Simulation summary

tetragonal RhAu2Zn4 (I4/mmm)
functional: OFR2
density of states within about 0.2 eV of the Fermi level: 0.286 states/eV per atom

FeB-type HfSi (Pnma)
functional: optPBE-vdW
volume: 17 Å³ per atom
expt.: volume 16.97 Å³/atom (diffraction)

ZnSc2SnN4 (I-4)
functional: PBEsol
volume: 14 Å³ per atom

K2MnH5 (P4/mmm)
functional: optB86b-vdW
remark: not the ground state
density of states within about 0.4 eV of the Fermi level: 0.422 states/eV per atom
largest spin moment on one atom: 2.585 μB

cubic KVCl6 (F-43m)
functional: EV93
remark: doubtful
electron effective mass: 2.50 electron masses

orthorhombic ordered YIn1.5Al1.5 (Pmmm)
functional: PBEsol
bulk modulus: 70 GPa

Bi2Te3 (P21/m)
functional: HSE06
volume: 38 Å³ per atom
expt.: Bi2Te3 (R-3m): volume 33.87 Å³/atom (diffraction)

orthorhombic BaCu4As2 (Cmmm), at 20 GPa
functional: PBEsol
density of states within about 0.2 eV of the Fermi level: 0.323 states/eV per atom